DFT results

## Mg4GeSiO8 [F-43m], on the lattice of Mg4SnSiO8
DFT-r2SCAN results
Poisson's ratio (Hill average): 0.202
longitudinal speed of sound in a polycrystal: 8.493 km/s
transverse speed of sound in a polycrystal: 5.189 km/s
elastic Debye temperature: 782.1 K

## cubic SrHfO3 [Pm-3m]
WC results
Poisson's ratio (Hill average): 0.251
longitudinal speed of sound in a polycrystal: 6.417 km/s
transverse speed of sound in a polycrystal: 3.700 km/s
elastic Debye temperature: 508.8 K
observed: SrHfO3 (orthorhombic perovskite, Pnma): longitudinal speed of sound 6118 m/s, or 6.118 km/s (ceramic, 298 K, 91% dense, ultrasonic pulse-echo), transverse speed of sound 3531 m/s (ceramic, 298 K, 91% dense, ultrasonic pulse-echo), Debye temperature 490 K (ceramic, from elastic constants, 91% dense, ultrasonic pulse-echo)

## cesium lead iodide [Pm-3m], using the CsPbBr3 cell parameters
DFT-PBEsol results
Poisson's ratio (Hill average): 0.359

## cubic perovskite lead titanate
DFT-PBE results
Poisson's ratio (Hill average): 0.275
longitudinal speed of sound in a polycrystal: 6.049 km/s
transverse speed of sound in a polycrystal: 3.370 km/s
elastic Debye temperature: 480.8 K
observed: PbTiO3 (tetragonal perovskite, P4mm): Poisson's ratio 0.2; PbTiO3 (P4mm): Debye temperature 337 K (polycrystal, calorimetric, specific heat)

## ScInO3 [Pm-3m]
DFT-PBEsol results
Poisson's ratio (Hill average): 0.367
longitudinal speed of sound in a polycrystal: 6.005 km/s
transverse speed of sound in a polycrystal: 2.750 km/s
elastic Debye temperature: 393.3 K

## magnesium oxide
optB88-vdW results
Poisson's ratio (Hill average): 0.175
longitudinal speed of sound in a polycrystal: 9.634 km/s
transverse speed of sound in a polycrystal: 6.049 km/s
elastic Debye temperature: 931.2 K
observed: Poisson's ratio 0.18 (cubic), longitudinal speed of sound 9.771 km/s (polycrystal, 99.95% dense, 295 K, ultrasonic interferometry), transverse speed of sound 6.01 km/s (periclase), Debye temperature 936 K (periclase, from elastic constants, from room-temperature mean sound velocity)

## BaSrHf2O6 [Fm-3m]
DFT-PBEsol results
Poisson's ratio (Hill average): 0.244
longitudinal speed of sound in a polycrystal: 6.310 km/s
transverse speed of sound in a polycrystal: 3.674 km/s
elastic Debye temperature: 503.4 K

## C15 ThRu2
DFT-r2SCAN results
Poisson's ratio (Hill average): 0.476
longitudinal speed of sound in a polycrystal: 3.872 km/s
transverse speed of sound in a polycrystal: 0.822 km/s
elastic Debye temperature: 105.7 K

## YP [Fm-3m]
DFT-PBEsol results
Poisson's ratio (Hill average): 0.224
longitudinal speed of sound in a polycrystal: 6.206 km/s
transverse speed of sound in a polycrystal: 3.700 km/s
elastic Debye temperature: 435.3 K

## silicon
DFT-r2SCAN results
Poisson's ratio (Hill average): 0.215
Vickers hardness (empirical estimate): 10.38 GPa
longitudinal speed of sound in a polycrystal: 9.045 km/s
transverse speed of sound in a polycrystal: 5.447 km/s
elastic Debye temperature: 659.4 K
observed: Poisson's ratio 0.27 (single crystal, in (100) plane), Knoop hardness 1150 kgf/mm², or 11.28 GPa (cubic, 298 K), longitudinal speed of sound 8433 m/s, or 8.433 km/s (diamond structure), transverse speed of sound 5.34 km/s, Debye temperature 645 K (compiled low-temperature limit)

## Si7C [P-43m]
DFT (LDA) results
Poisson's ratio (Hill average): 0.225
Vickers hardness (empirical estimate): 11.63 GPa
longitudinal speed of sound in a polycrystal: 9.164 km/s
transverse speed of sound in a polycrystal: 5.459 km/s
elastic Debye temperature: 703.2 K

## ScPtSb [F-43m], using the ScNiSb cell parameters
DFT-PBE results
Poisson's ratio (Hill average): 0.345
longitudinal speed of sound in a polycrystal: 5.288 km/s
transverse speed of sound in a polycrystal: 2.573 km/s
elastic Debye temperature: 322.0 K

## rock-salt BaTe [Fm-3m]
rSCAN results
Poisson's ratio (Hill average): 0.251
longitudinal speed of sound in a polycrystal: 3.308 km/s
transverse speed of sound in a polycrystal: 1.908 km/s
elastic Debye temperature: 177.9 K

## ZrSiO4 [F-43m]
PBE+U results
Poisson's ratio (Hill average): 0.408
longitudinal speed of sound in a polycrystal: 7.789 km/s
transverse speed of sound in a polycrystal: 3.074 km/s
elastic Debye temperature: 360.9 K
observed: ZrSiO4 (I41/amd): Debye temperature 718 K (single crystal, from elastic constants, mean sound speed from measured single-crystal elastic constants); ZrSiO4 (metamict zircon): transverse speed of sound 4.086 km/s (298 K, metamict, Hill average of single-crystal constants, ultrasonic pulse); ZrSiO4 (phase not stated): Poisson's ratio 0.25 (298 K); ZrSiO4 (zircon, metamict): longitudinal speed of sound 8.308 km/s (single crystal, 298 K, metamict (radiation-damaged), Hill average from single-crystal elastic constants, ultrasonic pulse)

## gallium arsenide
MS2 results
Poisson's ratio (Hill average): 0.250
Vickers hardness (empirical estimate): 6.731 GPa
longitudinal speed of sound in a polycrystal: 5.058 km/s
transverse speed of sound in a polycrystal: 2.921 km/s
elastic Debye temperature: 339.6 K
observed: Poisson's ratio 0.24, microindentation hardness 721 kgf/mm², longitudinal speed of sound 5.2 km/s (293 K), transverse speed of sound 3.35 km/s (single crystal, 300 K, piezoelectrically active shear mode), Debye temperature 346 K (zincblende, from elastic constants)

## ordered Mg0.75Cd0.25Te [P-43m]
DFT-PBEsol results
Poisson's ratio (Hill average): 0.354
longitudinal speed of sound in a polycrystal: 3.538 km/s
transverse speed of sound in a polycrystal: 1.680 km/s
elastic Debye temperature: 174.6 K

## antifluorite Rb2O [Fm-3m]
rev-vdW-DF2 results
Poisson's ratio (Hill average): 0.334

## zincblende zinc sulfide [F-43m]
DFT (LDA) results
Poisson's ratio (Hill average): 0.311
longitudinal speed of sound in a polycrystal: 5.610 km/s
transverse speed of sound in a polycrystal: 2.938 km/s
elastic Debye temperature: 368.9 K
observed: Poisson's ratio 0.29 (sphalerite, CVD material), longitudinal speed of sound 5.51 km/s (β), transverse speed of sound 2.776 km/s (295 K, Voigt-Reuss-Hill average of measured elastic constants), Debye temperature 339 K (calorimetric, low-temperature heat capacity)

## alpha-quartz germanium dioxide
DFT-PBEsol results
remark: doubtful
Poisson's ratio (Hill average): 0.227
observed: GeO2 (amorphous): Poisson's ratio 0.209 (298 K)

## antiperovskite Sc3SnC
DFT-PBEsol results
Poisson's ratio (Hill average): 0.184
longitudinal speed of sound in a polycrystal: 6.798 km/s
transverse speed of sound in a polycrystal: 4.231 km/s
elastic Debye temperature: 529.4 K

## lanthanum hexaboride [Pm-3m], using the YB6 cell parameters
DFT-r2SCAN results
Poisson's ratio (Hill average): 0.209
longitudinal speed of sound in a polycrystal: 9.184 km/s
transverse speed of sound in a polycrystal: 5.569 km/s
elastic Debye temperature: 856.9 K
observed: unstrained LaB6 (Pm-3m): Poisson's ratio 0.2, Debye temperature 404 K (298 K, from elastic constants, derived from measured elastic constants)

## L21 Ru2HfSn
AM05 results
Poisson's ratio (Hill average): 0.265
longitudinal speed of sound in a polycrystal: 5.462 km/s
transverse speed of sound in a polycrystal: 3.088 km/s
elastic Debye temperature: 403.9 K

## Ga2TeSe [P3m1]
r²SCAN+D3(BJ) results
remark: doubtful
Poisson's ratio (Hill average): 0.223

## C15 SrAl2
DFT-PBEsol results
Poisson's ratio (Hill average): 0.193
longitudinal speed of sound in a polycrystal: 5.540 km/s
transverse speed of sound in a polycrystal: 3.418 km/s
elastic Debye temperature: 395.0 K

## germanium
PBEsol+D3(BJ) results
Poisson's ratio (Hill average): 0.217
Vickers hardness (empirical estimate): 7.565 GPa
longitudinal speed of sound in a polycrystal: 5.053 km/s
transverse speed of sound in a polycrystal: 3.036 km/s
elastic Debye temperature: 355.8 K
observed: Poisson's ratio 0.278 (diamond cubic, 125 to 375 K), Knoop hardness 7.65 GPa, longitudinal speed of sound 5.5 km/s (single crystal), transverse speed of sound 3.207 km/s (cubic, 0 K), Debye temperature 374 K (compiled low-temperature limit)

## ReO3-type tungsten trioxide
DFT-r2SCAN results
Poisson's ratio (Hill average): 0.274
longitudinal speed of sound in a polycrystal: 7.916 km/s
transverse speed of sound in a polycrystal: 4.417 km/s
elastic Debye temperature: 610.3 K
observed: WO3 (phase not stated): Debye temperature 380 K (1 to 55 K, calorimetric, heat capacity)

## zincblende gallium nitride [F-43m]
DFT-PBE results
Poisson's ratio (Hill average): 0.252
Vickers hardness (empirical estimate): 15.22 GPa
longitudinal speed of sound in a polycrystal: 7.212 km/s
transverse speed of sound in a polycrystal: 4.152 km/s
elastic Debye temperature: 601.5 K
observed: Knoop hardness 1830 kgf/mm² (zincblende); GaN (P63mc): longitudinal speed of sound 7.8 km/s (from the single-crystal elastic constants), transverse speed of sound 4.444 km/s (single crystal, average of measured single-crystal elastic constants), Debye temperature 600 K (298 K); GaN (wurtzite, P63mc): Poisson's ratio 0.23

## carbon [Fd-3m]
GFN1-xTB (tight binding) results
Poisson's ratio (Hill average): 0.137
Vickers hardness (empirical estimate): 76.75 GPa
longitudinal speed of sound in a polycrystal: 18.36 km/s
transverse speed of sound in a polycrystal: 11.91 km/s
elastic Debye temperature: 2195 K
observed: Poisson's ratio 0.07 (diamond, indenter), Knoop hardness 8000 kgf/mm² (diamond, natural), longitudinal speed of sound 18.2 km/s (cubic), transverse speed of sound 12300 m/s (diamond), Debye temperature 2230 K (diamond, low-temperature value)

## VO [Pm-3m]
DFT-PBEsol results
Poisson's ratio (Hill average): 0.257
longitudinal speed of sound in a polycrystal: 9.366 km/s
transverse speed of sound in a polycrystal: 5.359 km/s
elastic Debye temperature: 831.8 K
observed: VO (Fm-3m): Debye temperature 614 K

## tungsten
DFT-PBEsol results
Poisson's ratio (Hill average): 0.296
longitudinal speed of sound in a polycrystal: 5.217 km/s
transverse speed of sound in a polycrystal: 2.808 km/s
elastic Debye temperature: 372.4 K
observed: Poisson's ratio 0.28 (bcc), longitudinal speed of sound 5.319 km/s, transverse speed of sound 2.89 km/s (ultrasonic), Debye temperature 400 K (calorimetric, low-temperature limit)

## Sn5C3 [P-43m]
BLYP results
Poisson's ratio (Hill average): 0.265
Vickers hardness (empirical estimate): 4.925 GPa
longitudinal speed of sound in a polycrystal: 4.226 km/s
transverse speed of sound in a polycrystal: 2.389 km/s
elastic Debye temperature: 278.7 K

## ordered Na0.75Li0.25Cl [P-43m]
DFT-PBE results
Poisson's ratio (Hill average): 0.397
longitudinal speed of sound in a polycrystal: 3.840 km/s
transverse speed of sound in a polycrystal: 1.590 km/s
elastic Debye temperature: 176.8 K